DFT results

We ran r²SCAN on scandium monoselenide in P6<sub>3</sub>/mmc and found that its unit-cell parameter a is 3.799 Å, its lattice constant c is 6.603 Å, its crystal density is 4.987 g/cc, its ⟨d<sub>NN</sub>⟩ is 2.745 Å and its mean Se–neighbor distance (6 nearest neighbors) is 2.745 Å. We ran r²SCAN on intermetallic MoIr<sub>5</sub> in Cmmm (P = 4 GPa) and found that its unit-cell parameter a is 3.845 Å, its lattice parameter b is 11.49 Å, its lattice constant c is 3.860 Å, its crystal density is 20.58 g/cc, its ⟨d<sub>NN</sub>⟩ is 2.681 Å and its minimum first-shell coordination distance d<sub>min</sub> of Ir is 2.666 Å. When intermetallic Zr<sub>4</sub>CoPd in I422 is calculated with r²SCAN, the unit-cell parameter a is 6.516 Å, the lattice constant c is 5.423 Å, the crystal density is 7.649 g/cc, the ⟨d<sub>NN</sub>⟩ is 2.763 Å and the mean Pd–neighbor distance (10 nearest neighbors) is 2.773 Å. We ran r²SCAN on the barium copper oxide Ba<sub>2</sub>CuO<sub>3</sub> in Immm (+0.5% uniaxial strain parallel to [001]) and found that its unit-cell parameter a is 3.794 Å, its lattice parameter b is 4.111 Å, its lattice constant c is 13.12 Å, its crystal density is 6.269 g/cc, its ⟨d<sub>NN</sub>⟩ is 2.198 Å and its minimum first-shell coordination distance d<sub>min</sub> of Cu is 1.919 Å. We ran r²SCAN on iridium diboride in Pmmn and found that its unit-cell parameter a is 3.154 Å, its lattice parameter b is 4.531 Å, its lattice constant c is 4.022 Å, its crystal density is 12.35 g/cc and its ⟨d<sub>NN</sub>⟩ is 1.925 Å. When copper(I) dicyanamide in Cmcm (+1% (010) biaxial strain) is calculated with HSE06+D3, the unit-cell parameter a is 3.613 Å, the lattice parameter b is 6.157 Å, the lattice constant c is 15.79 Å, the crystal density is 2.451 g/cc, the ⟨d<sub>NN</sub>⟩ is 1.290 Å and the minimum first-shell coordination distance d<sub>min</sub> of Cu is 1.809 Å. In the lab, CuC2N3 (Cmcm) shows a = 3.563, b = 6.111, c = 15.259 Å (293 K, powder X-ray diffraction, on the paper's own axes). When the palladium nickel germanide PdNiGe in P4/nmm is calculated with r²SCAN, the unit-cell parameter a is 3.610 Å, the lattice constant c is 6.214 Å, the crystal density is 9.752 g/cc, the ⟨d<sub>NN</sub>⟩ is 2.391 Å, the minimum first-shell coordination distance d<sub>min</sub> of Ni is 2.357 Å and the longest Ni–X distance (X = first-shell neighbor) is 2.552 Å. In experiments on it, a = 3.595, c = 6.272 Å (PbFCl type, X-ray diffraction) and the density is 9.74 g/cm³ (PbFCl type, X-ray density, X-ray diffraction). When ordered In<sub>0.5</sub>Ga<sub>0.5</sub>As<sub>0.25</sub>Sb<sub>0.75</sub> in Pm is calculated with r²SCAN, the unit-cell parameter a is 7.254 Å, the lattice parameter b is 4.377 Å, the lattice constant c is 7.629 Å, the crystal density is 5.548 g/cc, the ⟨d<sub>NN</sub>⟩ is 2.628 Å and the conventional-cell β is 90.18 degrees. When ordered Cd<sub>0.75</sub>Hg<sub>0.25</sub>Se<sub>0.75</sub>Te<sub>0.25</sub> in Cm is calculated with HSE06, the unit-cell parameter a is 16.35 Å, the lattice parameter b is 4.429 Å, the lattice constant c is 7.650 Å, the crystal density is 6.119 g/cc, the ⟨d<sub>NN</sub>⟩ is 2.688 Å and the conventional-cell β is 117.9 degrees. When the scandium bismuth oxide ScBiO<sub>3</sub> in Cc is calculated with PBEsol, the unit-cell parameter a is 9.826 Å, the lattice parameter b is 5.782 Å, the lattice constant c is 10.01 Å, the crystal density is 7.440 g/cc, the ⟨d<sub>NN</sub>⟩ is 2.103 Å and the conventional-cell β is 108.5 degrees. When scheelite lutetium niobate (+0.5% (001) biaxial strain) is calculated with r²SCAN, the unit-cell parameter a is 5.160 Å, the lattice constant c is 10.78 Å, the crystal density is 7.678 g/cc, the ⟨d<sub>NN</sub>⟩ is 1.948 Å, the minimum first-shell coordination distance d<sub>min</sub> of Lu is 2.299 Å and the longest Lu–X distance (X = first-shell neighbor) is 2.338 Å. We ran r²SCAN on YTlSSe in P-6m2 (-2.4% uniaxial strain along [0001]) and found that its unit-cell parameter a is 4.110 Å, its lattice constant c is 14.94 Å, its crystal density is 6.145 g/cc, its ⟨d<sub>NN</sub>⟩ is 2.912 Å, its minimum first-shell coordination distance d<sub>min</sub> of Tl is 3.229 Å and its longest Tl–X distance (X = first-shell neighbor) is 3.274 Å.